First-principles data

compound, space group, system, theory, remark, result, observed
WV₂S₂Se₄, "P3m1, No. 156", FM ordering, rev-vdW-DF2, -, electronic density of states near the Fermi level (within about 0.4 eV) 0.362 states/eV per atom; spin polarisation of the electronic states near the Fermi level -5.21 %; largest on-site spin moment 0.804 μB, -
CrAl, Pm-3m, -, PBEsol+SOC, -, electronic density of states near the Fermi level (within about 0.4 eV) 1.202 states/eV per atom; largest on-site spin moment 2.732 μB; magnitude of the largest atomic orbital magnetic moment 0.002 μB, -
Os₂PO₅, "I4₁/amd, No. 141", [001] axis strained uniaxially by -1%, r2SCAN meta-GGA, -, electronic density of states near the Fermi level (within about 0.4 eV) 0.098 states/eV per atom; uniaxial stress (tension positive) -1.367 GPa, -
Hf3Nb4N7, C2/m, -, HISS, -, electronic density of states near the Fermi level (within about 0.4 eV) 0.131 states/eV per atom, -
Cr₂TaWN₄, "P3m1, No. 156", -, DFT (PBEsol), -, electronic density of states near the Fermi level (within about 0.4 eV) 0.544 states/eV per atom, -
Sc₈AsP₅Te₂, "Immm, No. 71", -, r2SCAN meta-GGA, -, electronic density of states near the Fermi level (within about 0.4 eV) 0.278 states/eV per atom, -
CoPtIr₂Ge₂Si₆, "Pm, No. 6", -2% biaxial strain parallel to (001), HISS+SOC, -, electronic density of states near the Fermi level (within about 0.4 eV) 0.216 states/eV per atom, -
CaFeNiSi2, C2, -, HSE06 hybrid DFT, -, electronic density of states near the Fermi level (within about 0.4 eV) 0.348 states/eV per atom, -
VSSe, "Cm, No. 8", AFM stacking of FM (010) layers, MS0, -, electronic density of states near the Fermi level (within about 0.4 eV) 0.385 states/eV per atom; largest on-site spin moment 0.591 μB, -
HfNbTaTiC4, P-1, -, HSE12, -, electronic density of states near the Fermi level (within about 0.4 eV) 0.215 states/eV per atom, -
NbWAl₁₀, "P312, No. 149", -, r2SCAN meta-GGA, -, electronic density of states near the Fermi level (within about 0.4 eV) 0.355 states/eV per atom; Hill-averaged shear modulus GH 96.25 GPa; Hill-averaged Young's modulus 231.1 GPa; second-order elastic constant C11 244.1 GPa; second-order elastic constant C12 68.75 GPa; second-order elastic constant C13 63.79 GPa, -
L10 MnPd, P4/mmm, -, DFT-LDA, -, electronic density of states near the Fermi level (within about 0.4 eV) 0.516 states/eV per atom; largest on-site spin moment 3.604 μB, "MnPd (CuAuI type, P4/mmm): ordered moment = 4.4 μB (for Mn, 298 K, neutron diffraction)"
Ga₇Bi₃As₂Sb₂, "R3m, No. 160", -, r2SCAN meta-GGA, -, electronic density of states near the Fermi level (within about 0.4 eV) 0.067 states/eV per atom, -
Sc4CSeS2, F222, -, r²SCAN+D3(BJ)-ATM, -, electronic density of states near the Fermi level (within about 0.4 eV) 0.357 states/eV per atom; energy per atom referenced to the I4/mmm atomic arrangement 18.58 meV per atom, -
NbW₃Se₅Te₃, "P3m1, No. 156", [0001] axis strained uniaxially by +1.5%, r²SCAN+SOC, -, electronic density of states near the Fermi level (within about 0.4 eV) 0.257 states/eV per atom, -
Sr₂FeWO₆ (strontium iron tungstate), "Fm3̄m, No. 225", FM ordering, r2SCAN meta-GGA, -, electronic density of states near the Fermi level (within about 0.4 eV) 0.156 states/eV per atom; spin polarisation of the electronic states near the Fermi level -89.31 %; largest on-site spin moment 3.716 μB, "Sr2FeWO6 (P21/c): ordered moment = 3.86 μB (for Fe, 10 K, neutron powder diffraction)"
Pu₂SOF₂, "P4̄m2, No. 115", "ordering with P4̄m2 symmetry, 33% of pairs unlike", DFT (PBEsol), doubtful, electronic density of states near the Fermi level (within about 0.4 eV) 1.611 states/eV per atom; spin polarisation of the electronic states near the Fermi level 100 %, -
TaTi4S6Se4, P3m1, -, BEEF-vdW, -, electronic density of states near the Fermi level (within about 0.4 eV) 0.374 states/eV per atom, -
YPd₂Bi, "Pm3̄m, No. 221", -, DFT (PBEsol), doubtful, electronic density of states near the Fermi level (within about 0.4 eV) 0.364 states/eV per atom, -
Pd5AuIn3, P63/mcm, at 2.5 GPa, vdW-DF2, -, electronic density of states near the Fermi level (within about 0.4 eV) 0.396 states/eV per atom, -
Y3IrCuNiAl3, P-6, -, DFT (PBEsol), -, electronic density of states near the Fermi level (within about 0.4 eV) 0.760 states/eV per atom, -
ordered ZrTaTe₀.₂₅Se₀.₇₅, "I4mm, No. 107", -, BEEF-vdW, -, electronic density of states near the Fermi level (within about 0.4 eV) 0.657 states/eV per atom, -
CoNiSi, "Pnma, No. 62", external pressure of 10 GPa, vdW-DF-C09, -, electronic density of states near the Fermi level (within about 0.4 eV) 0.749 states/eV per atom, -
Ni₂SnBi, "P3m1, No. 156", -, optB88-vdW, -, electronic density of states near the Fermi level (within about 0.4 eV) 0.561 states/eV per atom, -